Compound	Symmetry	System	observed	Method	Remark	CBM depth below vacuum [eV]
(10-10) wurtzite BN surface	-	thickness t = 8.8 Å	BN (cubic, F-43m): electron affinity -0.3 eV	HSE06@PBE	-	1.99
(010) SnSi5 surface	Imm2, no. 44	17.8 Å thick hydrogen-passivated film	-	r²SCAN	-	3.65
(10-10) wurtzite AlN surface	-	thickness t = 10.8 Å	AlN (P63mc): electron affinity 1.9 eV	HSE06@PBE	-	2.68
CdS	-	(11-20) film, about 8 Å thick, with Se for the outermost S	-	GGA-PBE	-	4.18
PtS2	P-3m1, no. 164	2D form, layer count 2	-	rev-vdW-DF2	-	4.89
(110) sphalerite ZnSe surface	-	thickness t = 10.0 Å	electron affinity 4.12 eV ((110) face, photoemission ionisation energy minus band gap)	GGA-PBEsol	-	3.88
cassiterite (SnO2)	-	(001) facet, thickness t = 6.5 Å	SnO2 (P42/mnm): electron affinity 4.8 eV	GGA-PBE	-	6.18
rhombohedral LaAlO3	R-3c	(11-20) surface, 8.0 Å film	-	PBE+D3	-	2.27
(11-20) SnGe surface	P3m1, no. 156	4.3 Å thick hydrogen-passivated film	-	GGA-PBE	-	3.21
zinc-blende SiGe	F-43m	(110) surface, 5.9 Å film, hydrogen-capped	-	HSE06@PBE	-	2.90
(11-20) InAl2P2As surface	P3m1, no. 156	thickness t = 4.0 Å	-	GGA-PBEsol	-	3.79
(11-20) CdHgZn3S5 surface	R3m, no. 160	thickness t = 7.8 Å	-	GGA-PBEsol	-	4.18
(0001) AgCu3O2 surface	R-3m, no. 166	thickness t = 6.1 Å	-	PBEsol+U+D3	-	4.58
Bi4Se3Te3	P2/m, no. 10	2D form, layer count 2	-	LDA	-	5.06
(001) clinopyroxene MgGeO3 surface	-	thickness t = 7.7 Å	-	PBE+D3(BJ)	doubtful: the cells may differ in a second way, such as a distortion that only some of them made, so their differences needn't come from the stated change	4.54
Bi2Sb2Se3Te3	Pm, no. 6	2D form, 1-layer	-	r2SCAN+D3(BJ)	doubtful	4.27
(11-20) 2H-GaAs surface	-	thickness t = 4.0 Å	GaAs (F-43m): electron affinity 4 eV (298 K, rounded to two digits)	HSE06@PBE	-	3.46
BiSbSe2Te	R3m, no. 160	2D form, layer count 3	-	HSE03	doubtful: the run may have ended in a false, metastable or unconverged electronic or spin state	4.85
Ba2PtH6	Cmce	(110) surface, 10.9 Å film	-	r²SCAN	-	1.44
Na3AsS4	P-421c	(001) surface, 7.2 Å film	-	GGA-PBE	-	4.06
quartz (SiO2)	P3_221, no. 154	(0001) facet, thickness t = 5.5 Å	SiO2 (phase not stated): electron affinity 0.9 eV	HSE	-	4.21
(11-20) CuPt-type InGaAs2 surface	-	thickness t = 10.6 Å	-	HSEsol	-	4.02
AlCl3	C2/m, no. 12	2D form, layer count 4	-	PBE+D3(BJ)	-	2.58
(11-20) CuPt-type InAlP2 surface	-	thickness t = 4.0 Å	-	LDA	-	3.99
InS	P6_3/mmc, no. 194	2D form, layer count 2	-	PBE+D3(BJ)	-	4.73
(100) Pb4S2SeTe surface	C2/m, no. 12	thickness t = 14.1 Å	-	HSE06@PBE	-	4.01
(11-20) wurtzite InN surface	-	thickness t = 7.1 Å	InN (P63mc): electron affinity 5.8 eV	PBE+D4	-	4.79
(100) Pb2SnTiO6 surface	I4/m, no. 87	thickness t = 5.7 Å	-	GGA-PBE	-	2.06
(110) SnS surface	Pnma, no. 62	thickness t = 9.4 Å	SnS (Pnma): electron affinity 3.65 eV (single crystal, 300 K, XPS and IPES)	GGA-PBEsol	-	4.36
(110) HfPtSi surface	F-43m, no. 216	thickness t = 10.8 Å	-	HSE06@PBE	doubtful: the step to a band edge, which was taken from another method's bands, may not hold here	3.86
(010) Hg2Zn3S4Se surface	Imm2, no. 44	thickness t = 7.9 Å	-	GGA-PBEsol	-	4.41
Ga8Se5S3	-	sheet	-	GGA-PBE	doubtful	3.98